Simulation summary

CsIn2PuI6 (P1) by r2SCAN+rVV10 -> calculated band gap 0.8 eV
half-Heusler ThPtSn by hybrid DFT (HSE06) -> calculated band gap 1.1 eV
Cs2PS5 (P-1) by hybrid DFT (HSE06) -> calculated band gap 3.2 eV
CsAg2Br2Cl (Cmcm) by hybrid DFT (HSE06) -> calculated band gap 3.5 eV
CaCoH4 (Cmcm) by hybrid DFT (HSE06) -> calculated band gap 0.0 eV
Cs2LiVO4 (Cmc21) by hybrid DFT (HSE06) -> calculated band gap 5.6 eV [experiment: band gap = 3.7 eV (orthorhombic Cmc21, powder, UV-vis-NIR diffuse reflectance)]
K2Mn3O7 (P-1) by hybrid DFT (HSE06) -> calculated band gap 3.4 eV
SrZn2Bi2 (P-3m1) by hybrid DFT (HSE06) -> calculated band gap 0.0 eV